DFT results

| Formula | Space group | Case | experimental value | Method | Remark | Result |
|---|---|---|---|---|---|---|
| NaAg2SbTe4 | I-42m, No. 121 | - | - | GGA-PBEsol | - | formation enthalpy -0.12 eV per atom |
| CaCdBr4 | P2/m, No. 10 | - | - | PBE+D3(BJ) | - | density 4.294 g/cc; nearest-neighbor distance averaged over all atoms 2.823 Å; cell parameter a 6.302 Å; lattice constant b 4.098 Å; unit-cell parameter c 7.070 Å; lattice angle β of the conventional cell 90.35 deg |
| Mg2Cd3STe4 | Cm, No. 8 | uniaxial ε_[010] = -2.4%, ε⊥ = 0 | - | LDA | - | conduction-band effective mass 0.11 m₀ |
| TiCoSi | Pnma, No. 62 | - | - | GGA-PBE | - | formation enthalpy -0.82 eV per atom |
| MgSnAs2 | R3m, No. 160 | -3% [0001] uniaxial strain | - | GGA-PBEsol | doubtful | electronic density of states near the Fermi level (within about 0.2 eV) 0.064 states/eV per atom |
| Cd6Se5Te | R3, No. 146 | +1% [0001] uniaxial strain | - | LDA | - | atomic volume 28.3 Å³/atom |
| Fe2Co2N | P4/mmm, No. 123 | (001)-plane biaxial strain: -0.8% | - | MACE-MPA-0 (machine-learned potential) | - | atomic volume 10.4 Å³/atom |
| tetragonal barium titanate | - | -1.2% [001] uniaxial strain | BaTiO3 (P4mm): band gap 3.1 eV (undoped, approximate) | GGA-PBE | - | theoretical bandgap energy 1.76 eV |
| SnGe3 | P-4m2, No. 115 | - | - | SevenNet-l3i5 (machine-learned potential) | - | elastic tensor component C44 19.69 GPa; νH 0.349; empirically estimated Vickers hardness 2.821 GPa; longitudinal sound velocity vl (polycrystalline) 3.896 km s⁻¹; S-wave velocity of the polycrystalline material 1.876 km s⁻¹; Debye temperature from elastic constants 211.1 K |
| Co (cobalt) | Fd-3m, No. 227 | - | Co (Fm-3m): volume 11.13 Å³/atom (diffraction) | r²SCAN | - | atomic volume 11.3 Å³/atom |
| Ti8CN7 | Cmmm, No. 65 | (001)-plane biaxial strain: +3% | - | GFN1-xTB (tight binding) | - | E_strain 19.61 meV/atom; mean biaxial stress (tension positive) 10.09 GPa |
| cubic boron nitride | - | uniaxial ε_[110] = +2.4%, ε⊥ = 0 | - | non-SCC DFTB (tight binding) | - | E_strain 7.041 meV/atom; σ_uniaxial (tensile > 0) 14.20 GPa |
| BaPbZr2O6 | Amm2 | - | - | GGA-PBEsol | - | theoretical bandgap energy 3.39 eV |
| WS3 (tungsten trisulfide) | Pm-3m, No. 221 | (001)-plane biaxial strain: +3% | - | GGA-PBEsol | without LO-TO splitting | highest Γ-point phonon frequency 387 1/cm |
| MgBe3O4 | P3m1 | - | - | GGA-PBE | - | arithmetic mean of the Voigt and Reuss shear moduli 78.96 GPa; Young's modulus (Voigt–Reuss–Hill average) 205.1 GPa; elastic tensor component C11 294.2 GPa; elastic tensor component C12 101.7 GPa; elastic tensor component C13 88.03 GPa |
| rutile vanadium dioxide | P42/mnm, No. 136 | - | volume 9.77 Å³/atom (diffraction) | GGA-PBE | - | atomic volume 10.0 Å³/atom |